Calculated properties

HSEsol gives scheelite-type F4LiLu a second-order elastic constant C33 of 185 GPa, a second-order elastic constant C44 of 44.2 GPa and a second-order elastic constant C66 of 23.8 GPa. r²SCANh gives tetragonal Mn3O4 (I4_1/amd) (r2SCAN+U relaxed structure) a theoretical bandgap of 2.18 eV. As measured, FeSe2 (Pnnm) has a = 4.8, b = 5.782, c = 3.583 Å (diffraction, on the paper's own axes). r²SCAN+D4 predicts that marcasite-type FeSe2 (Pnnm) has a lattice constant a of 4.766 angstrom, a unit-cell edge length b of 5.739 angstrom and a lattice constant c of 3.569 angstrom. r2SCAN predicts that CsCl-type BrCs has a second-order elastic constant C66 of 8.2 GPa. Experiment gives Ga4GePb4S12 (P-421c) a volume of 23.43 Å³/atom (293 K, diffraction). PBE predicts that tetragonal Ga4GePb4S12 (P-42_1c) has a V/N of 25.1 A^3/atom. Experimentally, SSr (Fm-3m) has a zone-centre TO phonon of 185 cm⁻¹. vdW-DF3-opt2 predicts that rock-salt SSr (remark: without LO-TO splitting) has a highest phonon wavenumber at q = 0 (without LO–TO splitting) of 189 cm-1. SCAN predicts that kesterite-type Cu2GeS4Zn has a V/N of 18.4 A^3/atom. As measured, KO3V (Pbcm) has a refractive index of 1.72 (at 589 nm, least principal value) and a size of the birefringence of 0.142. r2SCAN predicts that orthorhombic KO3V (Pbcm) (using the r2SCAN-rVV10 relaxed structure) (remark: of the electrons alone, at long wavelengths) has a refractive index of 1.79 and a double refraction of 0.123. HSE06+D3 predicts that monazite EuO4P has a theoretical minimum direct band gap of 3.13 eV. Experimentally, AgBiCl6Cs2 (Fm-3m) has a C44 of 8.55 GPa (single crystal, 293 K, Brillouin light scattering). PBEsol gives elpasolite AgBiCl6Cs2 a second-order elastic constant C33 of 48.5 GPa, a second-order elastic constant C44 of 8.1 GPa and a second-order elastic constant C66 of 8.1 GPa. MACE-MPA-0 (a learned potential that was trained on PBE), at its own relaxed structure and not DFT's predicts that CeB4 (P4/mbm) has an E_form of -0.64 eV atom⁻¹. optB88-vdW gives Cu3Au-type CrPt3 an E_form of -0.25 eV atom⁻¹. Measurements on Ba2Cu3O7Y (Pmmm) find a formation enthalpy of -2660 kJ/mol (solution calorimetry). r²SCAN+D4 gives orthorhombic Ba2Cu3O7Y (Pmmm) an E_form of -2.09 eV atom⁻¹. r²SCANh predicts that monoclinic EuGeK2Se5 (P2_1/c) has a net magnetization of 0.78 μ_B/atom. PBE gives monoclinic KS8Sb5 (Pc) an E_form of -0.41 eV atom⁻¹. In the lab, ClOV (Pmmn) shows a formation enthalpy of -138.4 kcal/mol (298 K). r²SCAN+D4 gives orthorhombic ClOV (Pmmn) an E_form of -2.26 eV atom⁻¹. In the lab, O4SiZr (I41/amd) shows a shear modulus of 109 GPa (zircon, single crystal, 298 K, isotropic average, nonmetamict), a Young's modulus of 230 GPa (zircon, 298 K), a Poisson's ratio of 0.25 (zircon, 298 K), a C11 of 424.4 GPa (zircon), a C12 of 69.7 GPa (zircon, single crystal, 298 K, nonmetamict) and a C13 of 149.5 GPa (ultrasonic pulse superposition and phase comparison). r2SCAN gives zircon (O4SiZr) a modulus of elasticity in shear (isotropic) of 106 GPa, an E_iso of 276 GPa, an isotropic Poisson's ratio of 0.297, a second-order elastic constant C11 of 417 GPa, a second-order elastic constant C12 of 66.3 GPa and a second-order elastic constant C13 of 154 GPa. In the lab, RuSb2 (Pnnm) shows a = 5.951, b = 6.674, c = 3.179 Å (X-ray diffraction, on the paper's own axes). r²SCAN+D4 predicts that marcasite-type RuSb2 (Pnnm) has a lattice constant a of 5.963 angstrom, a unit-cell edge length b of 6.694 angstrom and a lattice constant c of 3.199 angstrom. As measured, AlAs (F-43m) has a refractive index of 3.2 (zincblende, 298 K). PBE+D3 predicts that zinc-blende AlAs (remark: of the electrons alone, at long wavelengths) has a refractive index of 3.05 and a double refraction of 0.000. When BrK (Fm-3m) is measured, the zone-centre TO phonon is 120 cm⁻¹ (NaCl structure, 90 K, inelastic neutron scattering). SCAN predicts that rock-salt BrK (Fm-3m) has a TO phonon wavenumber at the Brillouin zone centre of 120 cm-1. As measured, OTeTh (P4/nmm) has an optical gap of 1.45 eV (at an unstated temperature, by optical absorption, on a single crystal). DD-RSH-CAM with spin-orbit coupling gives tetragonal OTeTh (P4/nmm) (structure relaxed at the r²SCAN level) (remark: it relaxed far from the starting structure) a theoretical minimum direct band gap of 1.22 eV. In experiments on K4Nb6O17 (Pna21), the volume is 15.55 Å³/atom (diffraction). PBEsol predicts that orthorhombic K4Nb6O17 (Pna2_1) has a V/N of 15.5 A^3/atom. Experimentally, Cl3HgTl (Pnma) has a band gap of 2.74 eV (single crystal, 292 K, optical absorption edge). vdW-DF-cx gives orthorhombic Cl3HgTl (Pnma) a theoretical minimum direct band gap of 2.44 eV. Experimentally, CdSiP2 (I-42d) has a = 5.678, c = 10.431 Å (chalcopyrite, 298 K). r²SCAN+D3 gives CdSiP2 (I-42d) a lattice constant a of 5.668 angstrom and a lattice constant c of 10.424 angstrom. Experiment gives RuTi (Pm-3m) a volume of 14.47 Å³/atom (diffraction). rev-vdW-DF2 gives B2 RuTi a V/N of 14.4 A^3/atom. RPBE gives tetragonal HoO4V (I4_1/amd) an E_form of -2.91 eV atom⁻¹. Experiment gives Cl3In (C2/m) a formation enthalpy of -537 kJ/mol (298 K). revTPSS gives monoclinic Cl3In (C2/m) an E_form of -1.16 eV atom⁻¹. In the lab, C2NiY (Amm2) shows a = 3.573, b = 4.508, c = 6.035 Å (orthorhombic CeNiC2-type, Amm2 setting, powder XRD, on the paper's own axes). PBE gives orthorhombic C2NiY (Amm2) a lattice constant a of 3.612 angstrom, a unit-cell edge length b of 4.516 angstrom and a lattice constant c of 6.003 angstrom. In experiments on Cu2RbS4V (Ama2), the volume is 22.71 Å³/atom (293 K, diffraction). vdW-DF-cx predicts that orthorhombic Cu2RbS4V (Ama2) has a V/N of 22.1 A^3/atom. r²SCANh predicts that cubic perovskite TlMnCl3 (Pm-3m) has a theoretical minimum direct band gap of 4.92 eV. revPBE gives tetragonal B4La (P4/mbm) an E_form of -0.56 eV atom⁻¹. r²SCAN0 predicts that Sc5Ga3 (P63/mcm) has a net magnetization of 0.00 μ_B/atom.